Computed values

r²SCAN+rVV10, for the best-conducting or the mean polarisation predicts that Ti₄C₃S (P6₃/mmc) (remark: above a zero of ε1 at 0.17 eV that is too damped to count) has an Epl of the lowest plasmon mode (best-conducting or average polarization) of 12.30 eV. r²SCAN with independent particles and HSE06's gap predicts that rutile GeO2 (P42/mnm) has an Abbe number Vd of 51.3, a spread of the absorption onset energy E_onset between polarisations of 0.92 eV, a high-frequency dielectric constant ε∞ in the independent-particle approximation of 3.66, a maximum theoretical power conversion efficiency (PCE) of a solar absorber layer 500 nm thick of 0.0 % and a linear absorption coefficient at a wavelength of 589 nm of 0.00 per μm. In experiments on GeO2 (P42/mnm), the electronic permittivity is 4.4 (along c). HSE06 hybrid DFT predicts that Sr3SiO5 (I4/mcm) has a calculated minimum vertical gap between the valence and conduction bands of 5.59 eV and a calculated band gap including spin-orbit coupling of 5.56 eV. derived from perturbation theory for the dielectric response (r²SCAN) gives Bi₄Te₅S (R3̄m) a maximum refractive index n over all polarization directions of 4.85 and a ⟨Z*⟩(Bi) of 5.43 e. r²SCAN+rVV10 predicts that Ba₆SnO₂(001) (C2/m) has a workfunction of 2.72 eV. r2SCAN meta-GGA predicts that the (001) surface of Ca2LaSi4 (Immm) has a surface energy γ of 0.58 J/m2. r2SCAN meta-GGA predicts that B4 magnesium selenide has a K0 of 50 GPa. As measured, MgSe (Fm-3m) has a bulk modulus of 62.8 GPa (powder, energy-dispersive X-ray diffraction under pressure). r²SCAN+rVV10 gives hexagonal boron nitride a shear modulus of 100 GPa and a Young's modulus (Y) of 245 GPa. Experiment gives it a Young's modulus of 35 GPa (hexagonal, ceramic, hot-pressed, perpendicular to pressing direction). Experiment gives BN (cubic, F-43m) a shear modulus of 409 GPa (isotropic average). r²SCAN, for the best-conducting or the mean polarisation predicts that Zr₄CuO₂ (Cmcm) (remark: above a zero of ε1 at 1.66 eV that is too damped to count) has an Epl of the lowest plasmon mode (best-conducting or average polarization) of 14.84 eV. r²SCAN+rVV10 predicts that MgIn₂SnAs₄(110) (I4̄2m) has a surface energy γ of 0.74 J/m2. HSE06 hybrid DFT gives wolframite InTaO4 (P2/c) a calculated minimum vertical gap between the valence and conduction bands of 5.55 eV and a calculated band gap including spin-orbit coupling of 5.36 eV. r²SCAN with the coupling to phonons predicts that Al8BC5 (Cm) has a γ (r2SCAN) of 3.96 mJ/(mol K²). optB86b-vdW gives ikunolite (Bi₄S₃) a net spin moment of 0.00 Bohr magnetons per atom. r2SCAN meta-GGA predicts that Sc₄Hf₃O₁₂ (P1̄) has a volume per atom of 11.6 A^3/atom. r2SCAN meta-GGA gives NiAs-type manganese arsenide a current spin polarization P (majority minus minority) of 53 %, a lowest plasma frequency ωp along any direction of 4.95 eV, a maximum plasma frequency over all directions of 5.52 eV, a ρλ product of 13.3 10⁻¹⁶ Ω m², a ρ0λ along the optimal transport axis of 11.6 10⁻¹⁶ Ω m² and a resistivity × electron MFP, worst axis of 14.3 10⁻¹⁶ Ω m². r2SCAN meta-GGA predicts that Mg2MnGa3 (Cmcm) has a max. atomic moment of 3.18 μB, a μ0M of 0.00 T, an unsigned degree of spin polarisation at EF of 0.00 % and a magnetic energy difference ΔE = E_other − EFM (lowest-energy other order) of -54 meV per magnetic atom.